Simulation summary

Experiment gives CdV2O4 (Fd-3m) a volume of 11.74 Å³/atom (diffraction). CdV₂O₄ [Cmcm] was studied in PET-OMat-S (machine-learned potential) (remark: not the ground state; doubtful: it relaxed to a cell whose proportions differ from the given one's by over 8%), where its average volume per atom equals 11.2 Å^3/atom.
Experimentally, unstrained Pt7Cu (Fm-3m) has a volume of 14.77 Å³/atom (diffraction). Pt₇Cu [Fm3̄m] (ε_biax = +3% in the (001) plane) was studied in DFT (r2SCAN), where its average volume per atom equals 15.2 Å^3/atom.
AlGaN₂ [P3m1] (P3m1 configuration, 50% heteroatomic pairs) was studied in PET-MAD-S 1.6+D3(BJ) (machine-learned potential), where its average volume per atom equals 10.8 Å^3/atom.
Within LAK, HfBi [P6₃/mmc] is found to have an average volume per atom of 27.3 Å^3/atom.
In experiments on SiO2 (P1), the volume is 14.74 Å³/atom (diffraction). Within hybrid DFT (HSE06), SiO₂ [P1] is found to have an average volume per atom of 17.1 Å^3/atom.
Within r2SCAN+D3(BJ), SnS₂ [R3̄m] is found to have an average volume per atom of 23.0 Å^3/atom.
Within PET-OMAD-S (machine-learned potential), Cu₆ZnGa [P6̄m2] is found to have an average volume per atom of 11.9 Å^3/atom.
La₃Y₃PSb₅ [P1] was studied in DFT (r2SCAN), where its average volume per atom equals 31.3 Å^3/atom.
Experiment gives unstrained AgAlS2 (P3m1) a volume of 18.14 Å³/atom (diffraction). Within DFT-PBEsol, AgAlS₂ [Pna2₁] ([001] axis strained uniaxially by +1.5%) is found to have an average volume per atom of 20.8 Å^3/atom.
Ti2ZrMoTe8 [P2/m] was studied in rVV10, where its average volume per atom equals 28.4 Å^3/atom.
Within r2SCAN-L, YbNiAs [P6̄2m] (pressure: 6 GPa) is found to have an average volume per atom of 16.2 Å^3/atom.
SiGe₈C [R3m] was studied in MACE-MPA-0 (machine-learned potential), where its average volume per atom equals 20.8 Å^3/atom.